Task: estimate the DFT-LDA result for B20 manganese monosilicide in No. 198.
Answer: magnetic moment per atom 0.50 μB per atom
Measurements on it find a saturation moment per atom of 0.2 μB (B20, spontaneous moment per Mn; helimagnetic in zero field).

Task: estimate the revTPSS result for a sheet of SnCrTe3.
Answer: magnetic moment per atom 0.60 μB per atom

Task: estimate the DFT (PBEsol) result for a (0001)-oriented surface of rhombohedral vanadium(III) oxide (9.5 Å film).
Answer: magnetic moment per atom 0.54 μB per atom

Task: estimate the DFT (PBEsol) result for FePd (iron palladium) in No. 166.
Answer: magnetic moment per atom 1.60 μB per atom
When Fe0.5Pd0.5 (alloy, Fm-3m) is measured, the saturation moment per atom is 1.586 μB.

Q: What does DFT (PBEsol) give for the (110) surface of Fe2CoNi in P4/mmm (8.1 Å film)?
A: The magnetic moment per atom is 1.99 μB per atom.

Task: estimate the DFT-LDA result for a (001)-oriented surface of fcc nickel (15.8 Å film).
Answer: magnetic moment per atom 0.64 μB per atom

Task: estimate the DFT (r2SCAN) result for BaSrNiWO$_{6}$ in No. 216.
Answer: magnetic moment per atom 0.20 μB per atom

Q: What does DFT (r2SCAN) give for NiCO$_{3}$ (nickel carbonate) in No. 167 (remark: not the ground state)?
A: The magnetic moment per atom is 0.40 μB per atom.

Task: estimate the SCAN result for MnCo$_{3}$ in No. 221 (remark: doubtful).
Answer: magnetic moment per atom 1.97 μB per atom
When Co0.75Mn0.25 (alloy, Fm-3m) is measured, the saturation moment per atom is 0.5 μB (magnetisation).

Q: What does DFT (PBEsol) give for the (11-20) surface of L11 NiCu in R-3m (6.2 Å film)?
A: The magnetic moment per atom is 0.18 μB per atom.

Task: estimate the DFT (PBEsol) result for BaCr$_{2}$As$_{2}$ in No. 139 (remark: not the ground state).
Answer: magnetic moment per atom 0.73 μB per atom

Task: estimate the DFT (PBE) result for a (100)-oriented surface of CeAsS in No. 129 (3.9 Å film).
Answer: magnetic moment per atom 0.22 μB per atom